Computed values

PET-MAD-S 1.6+D3(BJ) (machine-learned potential) gives two-layer pseudowollastonite (CaSiO3) (C2/c) (+1.2% uniaxial strain along [001]) a volume of 13.1 Å³ per atom. Measurements on unstrained CaSiO3 (C2/c) find a volume of 13.27 Å³/atom (diffraction). PET-OMat-S (machine-learned potential) gives HfTi2InB (P4/mmm) an elastic constant C44 of 66.58 GPa, a Poisson's ratio (Hill average) of 0.220, a longitudinal speed of sound in a polycrystal of 5.532 km/s, a transverse speed of sound in a polycrystal of 3.317 km/s and an elastic Debye temperature of 421.7 K. HSEsol predicts that TiTa₂C₂ (Immm, #71) (at the lattice parameters of HfTa₂C₂) has a theoretical band gap of 0.00 eV. PBEsol gives Sr₂Co₆Al₃Ga (P6̄m2, #187) a formation energy of -0.12 eV per atom. r2SCAN predicts that CsAlS2 (C2/c) (+2.4% uniaxial strain along [010], other dimensions held) has an energy relative to the unstrained cell of 1.255 meV/atom and a uniaxial stress, positive in tension of 0.519 GPa. WC predicts that CaZnSn (C2/m, #12) has a volume of 23.2 Å³ per atom. Measurements on CaZnSn (P63mc) find a volume of 23.86 Å³/atom (diffraction). SCAN+rVV10 gives K₂YO₆Br (Fm3̄m, #225) a formation energy of -1.55 eV per atom. r²SCAN+rVV10 predicts that ZrHf2SSe5 (P3m1) (-0.5% uniaxial strain along [11-20]) has a mean transverse strain of 0.095 %. EAM (force field) predicts that Pt3Ag2 (P-3m1) has a volume of 15.4 Å³ per atom. rev-vdW-DF2 gives MgNi₂Al (P6₃/mmc, #194) a volume of 13.9 Å³ per atom. r²SCAN-L gives ReB2-type ruthenium diboride (P6₃/mmc, #194) (uniaxially strained by -1% along [0001]) a theoretical band gap of 0.00 eV. When unstrained RuB2 (Pmmn) is measured, the band gap is 0 eV (a metal, no gap). SCAN predicts that BaScHg₂Al₂ (P3̄m1, #164) has a density of states within about 0.2 eV of the Fermi level of 0.415 states/eV per atom. r2SCAN predicts that TaIrGe (F-43m) (remark: without LO-TO splitting) has a highest zone-center phonon of 209 cm⁻¹. r²SCAN+rVV10 gives Zr₃Se₂ (I4/mmm, #139) a lowest optical phonon at the zone centre (negative if imaginary) of 82.16 cm⁻¹. HISS predicts that In₄N₂PAs (I4̄2m, #121) has a volume of 20.2 Å³ per atom. PBEsol gives KCdYF₆ (P312, #149) a shear modulus (Hill average) of 11.24 GPa, a Young's modulus (Hill average) of 29.44 GPa, an elastic constant C11 of 61.85 GPa, an elastic constant C12 of 36.22 GPa and an elastic constant C13 of 17.25 GPa.